Computed values

Calculations on rhombohedral Cu$_{2}$PtRh (#160) with SevenNet-l3i5 (machine-learned potential) yield a volume of 13.7 Å³ per atom.
With MACE-MPA-0 (machine-learned potential), we obtain for Ge3Si3N8 (R3) (-2.4% uniaxial strain along [0001]) a volume of 10.6 Å³ per atom.
Calculations on trigonal CdHgS$_{3}$Zn (#156) with PBE+D3(BJ) yield a volume of 23.7 Å³ per atom.
With revPBE, we obtain for rhombohedral Ag$_{2}$AuIrLu$_{4}$ (#166) (-1.2% uniaxial strain along [0001]) a volume of 21.6 Å³ per atom.
With GGA-PBE, we obtain for L12 Pt3Mn (Pm-3m) (spins ferromagnetic) a volume of 15.2 Å³ per atom. Experiment gives Pt3Mn (Pm-3m) a volume of 14.83 Å³/atom (diffraction).
Calculations on tetragonal Al$_{2}$MnNi$_{3}$ (#139) (I4/mmm order with 56% unlike pairs) with GGA-PBEsol yield a volume of 11.7 Å³ per atom.
With PET-MAD-S 1.6 (machine-learned potential), we obtain for trigonal Ge$_{2}$Si (#156) (+1.5% uniaxial strain along [11-20]) a volume of 22.0 Å³ per atom.
Calculations on orthorhombic O$_{2}$Ti (#62) with Buckingham (force field) (remark: doubtful: it relaxed to a cell whose proportions differ from the given one's by over 8%) yield a volume of 17.1 Å³ per atom. In experiments on O2Ti (P42/mnm), the volume is 10.40 Å³/atom (diffraction).
Calculations on trigonal AlAs$_{3}$In$_{7}$Sb$_{5}$ (#156) with PET-OMat-S (machine-learned potential) yield a volume of 33.1 Å³ per atom.
With MACE-MPA-0 (machine-learned potential), we obtain for monoclinic Ag$_{10}$Cu$_{2}$SbSn$_{3}$ (#6) a volume of 18.8 Å³ per atom.
With rSCAN, we obtain for rhombohedral RbGeI3 (R3m) (+1.5% biaxial strain in the (10-10) plane) a volume of 44.9 Å³ per atom. When unstrained RbGeI3 (Pm-3m) is measured, the volume is 43.07 Å³/atom (diffraction).
With GGA-PBEsol, we obtain for chalcopyrite AlCuS$_{2}$ (#122) a volume of 18.1 Å³ per atom. As measured, AlCuS2 (I-42d) has a volume of 18.38 Å³/atom (diffraction).
With GGA-PBEsol, we obtain for Hf3MoTi2N6 (C2/m) a volume of 10.5 Å³ per atom.
Calculations on rhombohedral AsS$_{2}$Tl (#166) with r²SCAN yield a volume of 22.9 Å³ per atom. In experiments on AsS2Tl (P21/c), the volume is 25.86 Å³/atom (diffraction).
Calculations on rhombohedral MgO$_{4}$Sc$_{2}$ (#160) with SevenNet-l3i5 (machine-learned potential) yield a volume of 12.5 Å³ per atom.
With r²SCAN, we obtain for monoclinic Cu$_{2}$Na$_{2}$O$_{6}$Te (#12) a volume of 12.3 Å³ per atom. Measurements on it find a volume of 12.23 Å³/atom (200 K, diffraction).
With r²SCAN, we obtain for L10 NiPd a volume of 12.9 Å³ per atom.
Calculations on monoclinic Ge$_{3}$Ni$_{3}$PdSi (#6) (+1.2% uniaxial strain along [100]) with MACE-MPA-0 (machine-learned potential) yield a volume of 14.0 Å³ per atom.
Calculations on tetragonal GaN$_{5}$Sc$_{3}$Y (#107) with GGA-PBEsol yield a volume of 11.6 Å³ per atom.
Calculations on orthorhombic BaHf$_{2}$O$_{6}$Sr (#25) (at 3 GPa) with GGA-PBEsol yield a volume of 13.8 Å³ per atom.
Calculations on CoCu (P3m1) (+0.75% biaxial strain in the (0001) plane) with MACE-MPA-0 (machine-learned potential) yield a volume of 11.5 Å³ per atom.
Calculations on rhombohedral O$_{8}$Ru$_{3}$W (#148) with GGA-PBEsol yield a volume of 9.6 Å³ per atom.
Calculations on cubic Li$_{3}$Te$_{4}$V (#221) with PET-OMat-S (machine-learned potential) yield a volume of 26.7 Å³ per atom.
With GGA-PBE, we obtain for cubic Na$_{2}$O (#224) a volume of 21.6 Å³ per atom. Experimentally, Na2O (Fm-3m) has a volume of 14.25 Å³/atom (diffraction).